{"formula": "Cl2Hg3Se2", "sg": "I213, cubic", "case": "As_Se defect, 1 of 8 replaced", "xc": "r²SCAN", "remark": "doubtful: it includes the strain energy of another functional's geometry", "substitution energy [eV]": 1.5}
{"formula": "AuPd3 (100)", "sg": "I4/mmm, tetragonal", "case": "9.8 Å thick", "xc": "r2SCAN+SOC", "density of states within about 0.2 eV of the Fermi level [states/eV per atom]": 1.464}
{"formula": "spinel Cu2GeO4", "case": "Ru_Cu defect, 1 of 8 replaced", "xc": "SOGGA", "remark": "doubtful: it includes the strain energy of another functional's geometry", "substitution energy [eV]": 1.3}
{"formula": "AgCl3Mg (001)", "sg": "P21/m, monoclinic", "case": "17.7 Å thick", "xc": "HSE06", "ionization energy [eV]": 7.4}
{"formula": "WFe2Al", "sg": "P4/mmm", "xc": "SevenNet-0 (machine-learned potential)", "remark": "without LO-TO splitting", "highest zone-center phonon [cm⁻¹]": 337}
{"formula": "H2HfSe", "sg": "R3m, rhombohedral", "xc": "AM05", "volume [Å³ per atom]": 12}
{"formula": "silver gallium ditelluride", "sg": "P-4m2, tetragonal", "xc": "LC-ωPBE", "volume [Å³ per atom]": 29, "measured": "AgGaTe2 (I-42d): volume = 29.51 Å³/atom (diffraction)"}
{"formula": "YInGeS4", "sg": "P21", "case": "Zr substituting for Y, 1 in 4", "xc": "GGA-PBEsol", "substitution energy [eV]": 1.8}
{"formula": "AsRhZr", "sg": "F-43m, cubic", "xc": "r2SCAN+rVV10", "remark": "doubtful: it includes the strain energy of another functional's geometry", "formation energy [eV per atom]": -1.1}
{"formula": "ordered Sn0.5Ge3.5C", "sg": "I-4m2, tetragonal", "case": "neutral Ge_C defect, 50-atom simulation cell", "xc": "r²SCAN", "mean outward shift of the defect site's first shell of neighbours [Å]": 0.371, "largest shift of a host atom [Å]": 0.441}
{"formula": "IrSbTe (001)", "sg": "P213, cubic", "case": "12.8 Å thick", "xc": "vdW-DF-cx", "electron affinity [eV]": 4.6}
{"formula": "K4Ta3BiO12", "sg": "Im-3m", "case": "Nb substituting for Ta, 1 in 6", "xc": "r²SCAN", "lattice constant a [Å]": 8.058, "mean distance from the doped site to its 6 nearest neighbours [Å]": 1.998, "change in volume per atom [%]": 0.068}
{"formula": "BaCF2MnO3", "sg": "P63/m, hexagonal", "case": "neutral V_Ba defect, 48-atom simulation cell", "xc": "r²SCAN", "remark": "doubtful: the cell's symmetry or starting geometry may have kept it from a lower structure", "largest spin moment on one atom [μB]": 3.976}
{"formula": "CdMgO6Zn4", "sg": "P3, trigonal", "case": "neutral Cd_i defect, 36-atom supercell, elemental reference states", "xc": "r²SCAN", "remark": "doubtful", "formation energy [eV]": 4.2}
{"formula": "Ge8Mo3Ti", "sg": "Pm, monoclinic", "xc": "BEEF-vdW", "remark": "doubtful: it includes the strain energy of another functional's geometry", "energy of mixing from TiGe2 and MoGe2 in the Pnma structure [meV/atom]": 26.32}
{"formula": "FePt3", "sg": "P63/mmc, hexagonal", "case": "neutral V_Pt defect, 24-atom simulation cell", "xc": "vdW-DF2", "remark": "doubtful", "net spin moment of the cell [μB]": 24.26}
{"formula": "NiSO4", "sg": "Cmcm", "case": "neutral S interstitial, 48-atom cell", "xc": "TASK", "remark": "not the ground state", "net spin moment of the cell [μB]": 15.99, "largest spin moment on one atom [μB]": 1.762}
{"formula": "Al5NbNiRu5", "sg": "I-4m2, tetragonal", "case": "neutral V_Al defect (site 1 of 3), 24-atom supercell, elemental reference states", "xc": "r²SCAN", "formation energy [eV]": 5.0}
{"formula": "BiHf4Ni4Sb3", "sg": "Fmm2, orthorhombic", "xc": "r²SCAN", "remark": "doubtful: the average over energy may be far from the value at the Fermi level itself, and can even change the other way", "density of states within about 0.4 eV of the Fermi level [states/eV per atom]": 0.542}
{"formula": "Au4TiZn3", "sg": "Cmmm, orthorhombic", "xc": "r²SCAN", "reflectance at 589 nm [%]": 61.73, "refractive index at 589 nm": 2.786, "extinction coefficient at 589 nm": 3.845, "refractive index at 193 nm": 1.165, "extinction coefficient at 193 nm": 1.825}
{"formula": "CrI3", "case": "sheet", "xc": "BLYP", "largest spin moment on one atom [μB]": 3.137}
{"formula": "AlNbO4", "sg": "P2/c", "case": "(001) surface, 7.3 Å film", "xc": "LDA", "remark": "doubtful: it includes the strain energy of another functional's geometry", "surface energy [J/m²]": 1.8}
{"formula": "C3GeSi3Sn", "sg": "Pm, monoclinic", "case": "neutral V_Ge defect, 32-atom simulation cell", "xc": "GGA-PBEsol", "density of states within about 0.4 eV of the Fermi level [states/eV per atom]": 0.119}
{"formula": "TiTaNb6", "sg": "Amm2", "case": "neutral H interstitial, 32-atom cell", "xc": "GGA-PBEsol", "density of states within about 0.4 eV of the Fermi level [states/eV per atom]": 1.343}